First-principles data

- ordered AlP0.5As0.5 [Cm]: DFT-PBEsol cell volume per atom 22 A^3/atom
- 1T-SnSe2 [P-3m1]: DFT-HSE06 calculated lowest direct band-gap energy E_dir 1.550 eV [experiment: smallest direct gap = 1.97 eV (CdI2 type, single crystal, 77 K, allowed direct transitions, optical absorption edge)]
- AgInCr4Se8 [F-43m], biaxial ε∥ = -2.25%, (111) plane: DFT-PBEsol cell volume per atom 21 A^3/atom
- MoS2, 2D slab, biaxially strained in plane by +0.8%: DFT-PBEsol electron affinity 4.3 eV
- ordered Sr0.5Ca0.5O [P4/mmm]: DFT-PBE (remark: doubtful: it includes the strain energy of another functional's geometry) relative energy E_rel (reference: P-6m2 structure) -87.71 meV atom⁻¹
- TlGaSeTe [P4mm], at 8 GPa: DFT-PBEsol density of electronic states g(E) within roughly 0.2 eV on either side of the Fermi level 0.386 states/eV per atom, average band velocity magnitude at EF 8.894 10⁵ m/s
- IrMoO5 [Amm2], biaxial ε∥ = -0.8%, (001) plane: DFT-PBEsol (remark: doubtful) density of electronic states g(E) within roughly 0.2 eV on either side of the Fermi level 0.253 states/eV per atom
- HgPtP [P4/nmm], P = 1.5 GPa: DFT-r2SCAN calculated band gap 0.0 eV
- NbTiSSe3 [P3m1], P = 3 GPa: rev-vdW-DF2 density of electronic states g(E) within roughly 0.2 eV on either side of the Fermi level 0.497 states/eV per atom
- OsTeSe [Pmn21]: MACE-MPA-0 (machine-learned potential) cell volume per atom 21 A^3/atom
- La2TaSbO8 [Cm]: HSE06+D3(BJ) calculated lowest direct band-gap energy E_dir 5.176 eV
- ordered GeS0.5Se0.5 [Pmn21]: vdW-DF reciprocal of the direction-averaged inverse hole effective mass 0.527 m_e
- cubic KNbO3, biaxial ε∥ = +0.75%, (001) plane: GW (G₀W₀@PBEsol) calculated band gap 2.5 eV
- ordered RbCl0.6Br0.4 [Immm], biaxial ε∥ = +1%, (001) plane: DFT-PBE (remark: doubtful) reciprocal of the direction-averaged inverse hole effective mass 2.038 m_e
- Fe [Im-3m], -0.8% biaxial strain in the (001) plane: DFT-PBEsol density of electronic states g(E) within roughly 0.2 eV on either side of the Fermi level 0.922 states/eV per atom, average band velocity magnitude at EF 4.377 10⁵ m/s, spin polarisation in the vicinity of the Fermi level 40.04 %, maximum site-projected spin moment 2.064 μB [experiment: unstrained Fe (bcc, Im-3m): ordered moment = 2.2 μB (for Fe, 0 K, neutron diffraction)]
- rock-salt GeSe [Fm-3m]: MACE-MPA-0 (machine-learned potential) cell volume per atom 23 A^3/atom [experiment: GeSe (Pnma): volume = 22.91 Å³/atom (diffraction)]
- Ta2O5 [Pmmn]: DFT-PBEsol formation energy -2.9 eV atom⁻¹ [experiment: Ta2O5 (phase not stated): formation enthalpy = -2091.6 kJ/mol (298 K)]
- hexagonal BaTiS3 [P63/mmc], +1% uniaxial strain along [1-100]: DFT-PBE a-axis length 6.853 angstrom, unit-cell edge length c 5.840 angstrom, theoretical density 3.962 g/cm3, mean nearest-neighbour distance 2.627 angstrom, shortest S nearest-neighbour distance 2.435 angstrom, longest S–X distance (X = first-shell neighbor) 2.440 angstrom [experiment: unstrained BaTiS3 (P63/mmc): a = 6.756, c = 5.798 Å (diffraction)]
- Mo3S4Se2, 2D slab, biaxially strained in plane by -1%: GFN1-xTB (tight binding) (remark: without LO-TO splitting) highest Γ-point phonon frequency 395 cm^-1
- LaCrTeO6 [P-31c], +0.75% uniaxial strain along [11-20]: MACE-MPA-0 (machine-learned potential) energy difference ΔE with respect to the unstrained lattice 0.387 meV atom⁻¹, longitudinal stress in uniaxial tension (+) or compression (−) 1.213 GPa
- TiHfCN [P4/mmm], uniaxially strained by +1.6% along [001]: PET-OMAD-S (machine-learned potential) energy difference ΔE with respect to the unstrained lattice 4.658 meV atom⁻¹, longitudinal stress in uniaxial tension (+) or compression (−) 8.284 GPa
- orthorhombic SiSe2 [Ibam], +1.5% biaxial strain in the (001) plane, other dimensions held: HSE06@PBE calculated lowest direct band-gap energy E_dir 2.914 eV
- Al2O3 [R3m], biaxial ε∥ = +1.5%, (0001) plane: rigid-ion Morse (force field) lowest zone-centre optic mode frequency (negative when imaginary) 206.3 cm^-1
- In4Al2B2Sb3As5 [Pm]: DFT-PBEsol (remark: doubtful: the gap is so narrow that the bands may be crossed or inverted) calculated band gap 0.0 eV